Au2ScInS4 (space group P222_1); HSE06 hybrid DFT; calculated E_g (direct): 2.175 eV
Rb5AgO2S (space group P4/mmm); r2SCAN-L; enthalpy of formation: -1.07 eV/atom
Fe3Ir3Co8 (space group Cmmm), -3% uniaxial strain along [010]; DFT (PBEsol); density of electronic states g(E) within roughly 0.4 eV on either side of the Fermi level: 1.341 states/eV per atom; spin polarization ratio near the Fermi energy: -17.23 %; maximum site-projected spin moment: 2.483 μ_B; strain energy per atom: 5.898 meV atom⁻¹; uniaxial stress (tension positive): -5.356 GPa
Ba2BiTaO6 (space group R-3), at 6 GPa; HSE06@PBE; calculated VBM–CBM gap: 3.57 eV [measured: Ba2BiTaO6 (R-3): band gap 3.2 eV (film, 40 nm, optical absorption)]
Cs2PtC6N6 (space group P-31m); DFT (PBEsol) (remark: doubtful); directionally averaged hole effective mass (harmonic mean): 5.481 mₑ
Sc4CoNi3Ga8 (space group Cm); HSEsol; calculated VBM–CBM gap: 0.00 eV
TaCo2Al5 (space group I4/mmm); MS-PBEl; mean atomic volume: 13.6 A^3/atom
Sc4PtAu2Ga (space group R-3m); DFT (PBEsol); density of electronic states g(E) within roughly 0.2 eV on either side of the Fermi level: 0.692 states/eV per atom; G_VRH: 40.06 GPa; polycrystalline Young's modulus (Hill): 107.7 GPa; C11: 177.2 GPa; C12: 95.12 GPa; C13: 73.20 GPa
Zr2Pd2InP (space group I-42d), +2.25% biaxial strain in the (100) plane; DFT-LDA; calculated E_g (direct): 0.430 eV
Pt7Pd (space group Fm-3m), at 6 GPa; HSE06 hybrid DFT; density of electronic states g(E) within roughly 0.2 eV on either side of the Fermi level: 0.965 states/eV per atom
BaMn2O8 (space group P-3m1); DD-RSH-CAM; calculated VBM–CBM gap: 4.80 eV
TaNb2MoW12 (space group Fmmm), at 16 GPa; optB86b-vdW; density of electronic states g(E) within roughly 0.4 eV on either side of the Fermi level: 0.425 states/eV per atom
rock salt tin monotelluride; vdW-DF-cx; reflectivity R(λ = 589 nm): 72.58 %; RI at 589 nm: 3.292; extinction coefficient at 589 nm: 5.441; RI at 193 nm: 1.506; extinction coefficient at 193 nm: 2.074 [measured: refractive index 6.5 (at 1000 nm, 298 K)]
chromium diarsenide (space group Pnnm), spins parallel; TM; calculated VBM–CBM gap: 0.00 eV
Ni2Fe2Co2Pd (space group Cm), R3m order with 25% unlike pairs; EAM (force field); ΔE relative to the Pm ordered structure (46% unlike pairs): 18.83 meV atom⁻¹
Ta (space group Im-3m); OFR2; density of electronic states g(E) within roughly 0.2 eV on either side of the Fermi level: 1.341 states/eV per atom; ⟨v_F⟩: 5.934 10⁵ m/s; relative energy vs. the Pm-3n polymorph: -24.50 meV atom⁻¹